silicon carbide (P6̄m2) by SevenNet-0 (machine-learned potential) -> volume 8.0 Å³/atom; vs measured: SiC (R3m): volume = 10.36 Å³/atom (diffraction)
B6N5P (Cm), -1% biaxial strain in the (010) plane by r2SCAN+D3(BJ)-ATM -> volume 6.7 Å³/atom